Simulation summary

According to r²SCAN, Y$_2$Ir$_9$B$_6$ (space group P6/mmm) has a V/N of 13.8 Å^3/atom.

According to r²SCAN, ScZr2Ru2 (space group Cmcm) has a V/N of 18.2 Å^3/atom.

According to r²SCAN+rVV10, RbSrI$_2$Cl (space group P4/mmm) has a V/N of 45.4 Å^3/atom.

According to r²SCAN, DyMn$_{12}$ (space group I$\bar{4}$m2) has a V/N of 15.9 Å^3/atom. In the lab, DyMn12 (I4/mmm) shows a volume of 13.76 Å³/atom (diffraction).

At the r²SCAN level, IrPdZn$_6$ (space group Pmm2) shows a V/N of 13.8 Å^3/atom.

At the r²SCAN level, Zr$_8$Ag (space group I4/mmm) shows a V/N of 22.3 Å^3/atom.

At the r²SCAN+rVV10 level, CsBiMgI$_6$ (space group P312) shows a V/N of 48.4 Å^3/atom.

According to r²SCAN+U, MgZnV$_2$O$_6$ (space group Cm) has a V/N of 13.1 Å^3/atom.

At the r²SCAN level, Sr$_2$Pd$_{12}$Sb$_7$ (space group P$\bar{3}$) shows a V/N of 20.1 Å^3/atom.

At the r²SCAN level, SrAuGe$_3$ (space group I4mm) shows a V/N of 21.7 Å^3/atom.

According to r²SCAN+rVV10, TlCaCl$_3$ (thallium calcium chloride) (space group Cmcm) has a V/N of 27.6 Å^3/atom.

According to r²SCAN+U, Ba$_2$NpMoO$_6$ (space group I4/m) has a V/N of 15.2 Å^3/atom.

At the r²SCAN level, La3Ni4Ga7 (space group C2/m) shows a V/N of 18.2 Å^3/atom.

At the r²SCAN level, MnFeSn$_4$ (space group I422) shows a V/N of 20.0 Å^3/atom.

According to r²SCAN, Rb$_2$HgPdF$_6$ (space group Fm$\bar{3}$m) has a V/N of 17.3 Å^3/atom.

According to r²SCAN+U, Sr$_9$Co$_2$Mn$_5$O$_{21}$ (space group C2/c) has a V/N of 12.9 Å^3/atom.

According to r²SCAN, SrAgGa$_2$Sn (space group Imm2) has a V/N of 23.4 Å^3/atom.

According to r²SCAN+U, CaScMo2O8 (space group I-4) has a V/N of 11.8 Å^3/atom.

At the r²SCAN level, Ba5Mg4In (space group P4/mmm) shows a V/N of 41.3 Å^3/atom.

At the r²SCAN level, Ca$_5$Pd$_2$Ga (space group I4/mcm) shows a V/N of 27.1 Å^3/atom.

According to r²SCAN+U, CrAmO4 (space group I41/amd) has a V/N of 14.0 Å^3/atom.

According to r²SCAN+rVV10, KMgAuSe$_2$ (space group Cmme) has a V/N of 26.5 Å^3/atom.

At the r²SCAN level, La$_2$MoTe$_3$O$_{12}$ (space group Pnma) shows a V/N of 16.4 Å^3/atom. As measured, it has a volume of 16.18 Å³/atom (293 K, diffraction).

At the r²SCAN level, CsCl-type rubidium fluoride shows a V/N of 19.2 Å^3/atom. In the lab, RbF (Fm-3m) shows a volume of 22.43 Å³/atom (diffraction).

At the r²SCAN level, NiPdGa$_2$ (space group P2$_1$) shows a V/N of 13.6 Å^3/atom.

According to r²SCAN, Zr$_2$Se (space group C2/m) has a V/N of 22.9 Å^3/atom. Measurements on Zr2Se (Pnnm) find a volume of 19.91 Å³/atom (diffraction).

According to r²SCAN, Na$_2$AuSn$_3$ (space group P6$_3$/mmc) has a V/N of 25.6 Å^3/atom.

At the r²SCAN level, YPaN2Se (space group I4mm) shows a V/N of 18.4 Å^3/atom.

According to r²SCAN, ordered Pd$_3$Ga$_{0.75}$Al$_{0.25}$ (space group P4/mmm) has a V/N of 14.6 Å^3/atom.

According to r²SCAN, VNiPd (space group Imm2) has a V/N of 12.8 Å^3/atom.

At the r²SCAN level, VCo$_5$Ga$_4$ (space group P4/mmm) shows a V/N of 11.8 Å^3/atom.

At the r²SCAN level, YPdBi (yttrium palladium bismuthide) (space group P6$_3$mc) shows a V/N of 24.0 Å^3/atom.